Formula  Space group  Case  Method  Remark  Result  observed
RbNaHgF6  P312  -  r2SCAN  -  ρ_calc 4.033 g cm⁻³; nearest-neighbor distance averaged over all atoms 2.184 Å; unit-cell parameter a 5.832 Å; mean bond length between the Rb site and its 6 nearest neighbours 2.803 Å  -
MnCo2Al4  R-3m  -  BLYP  not the ground state  magnetic moment per atom 0.43 Bohr magnetons per atom  -
cubic potassium tantalate  -  shear strain of +2.4% between the [110] and [001] directions  r2SCAN  -  lowest optical-branch frequency at the BZ center (negative for an imaginary mode) -51.56 cm^-1  -
cubic RhMn  Pm-3m  -  r2SCAN  without LO-TO splitting  highest-frequency Γ mode without LO–TO splitting 233 cm^-1  -
tetragonal Al3Ag5  P4/mmm  -  r2SCAN  -  unit-cell parameter a 6.041 Å; c 3.578 Å; ρ_calc 7.888 g cm⁻³; nearest-neighbor distance averaged over all atoms 2.764 Å  -
tetragonal InCuPd2  P4/mmm  -  PBEsol  -  ΔEf -0.41 eV per atom  -
rhombohedral In2YRbF6  R3  -  PBEsol  without LO-TO splitting  highest-frequency Γ mode without LO–TO splitting 443 cm^-1  -
Cu3TaSe3Te  R3m  -  vdW-DF-C09  -  CBM effective mass 0.98 m_e  -
YRu  Pm-3m  -  PBEsol  -  ΔEf -0.22 eV per atom  -
orthorhombic GaZn3Hf2  Pmm2  -  BLYP  -  mean density of states in a window of roughly ±0.2 eV centred on EF 0.492 states/eV per atom  -
rock-salt strontium oxide  Fm-3m  4 GPa  AM05  -  mean atomic volume 16.3 A^3/atom  SrO (Fm-3m) at ambient pressure: volume 17.18 Å³/atom (diffraction)
orthorhombic Al7Cu  Pmmm  constrained to the AgAl7 lattice  HSE06  -  mean density of states in a window of roughly ±0.2 eV centred on EF 0.315 states/eV per atom  -
orthorhombic ordered In0.4Ga0.4Al0.2P  Imm2  -  PET-OMAD-S+D3(BJ) (machine-learned potential)  -  lowest optical-branch frequency at the BZ center (negative for an imaginary mode) 53.83 cm^-1; lattice thermal conductivity (κxx + κyy + κzz)/3 at 300 K 21.80 W/mK; average lattice thermal conductivity of the isotopically pure crystal at 300 K 22.03 W/mK  -
rhombohedral Ag3LiNa2C6  R32  +1.5% uniaxial strain parallel to [11-20]  r2SCAN  -  unit-cell parameter a 7.157 Å; c 15.87 Å; ρ_calc 3.134 g cm⁻³; nearest-neighbor distance averaged over all atoms 1.749 Å; minimum first-shell distance around Na 2.577 Å; longest Na bond length in the first coordination shell 2.594 Å  -
rhombohedral cesium dichlorobromide  R-3m  -  RPA@r²SCAN  doubtful: it includes the strain energy of another functional's geometry  ΔEf -1.30 eV per atom  -
trigonal SnHf2Se6  P-3m1  (0001)-plane biaxial strain: +1.5%  PET-MAD-S 1.6+D3(BJ) (machine-learned potential)  without LO-TO splitting  highest-frequency Γ mode without LO–TO splitting 260 cm^-1  -
orthorhombic ordered Cd0.25Zn0.75S0.5Se0.5  Amm2  -  LDA  -  polycrystalline shear wave velocity 2.340 km s⁻¹; θD^el 280.6 K  -
rhombohedral antimony  R-3m  (11-20)-plane biaxial strain: +0.5%  r2SCAN  -  lowest optical-branch frequency at the BZ center (negative for an imaginary mode) 114.2 cm^-1  -
cubic ordered Zr0.75Ti0.25O2  P-43m  -  PBEsol+DMFT  -  largest lasting magnetic moment of any d shell in the paramagnetic regime 0.000 μB; highest instantaneous on-site magnetic moment of the d electrons 1.180 μB  -
hexagonal ordered Cs0.5Na0.5YSe2  P-6m2  -  PET-OMAD-S (machine-learned potential)  without LO-TO splitting  highest-frequency Γ mode without LO–TO splitting 232 cm^-1  -
Ba2Cu3S5  Cmmm  +2% biaxial strain in the (001) plane  r2SCAN  without LO-TO splitting  highest-frequency Γ mode without LO–TO splitting 342 cm^-1  -
tetragonal Cu2CoSrO4  P4/mmm  -  CHGNet 0.3.0 (machine-learned potential)  without LO-TO splitting  highest-frequency Γ mode without LO–TO splitting 558 cm^-1  -
tetragonal GaAlS5  I-4  -  r2SCAN  -  reciprocal of the direction-averaged inverse hole effective mass 0.907 m_e  -
β-Ta2H  C222  -  SOGGA  -  calculated E_gap 0.00 eV  -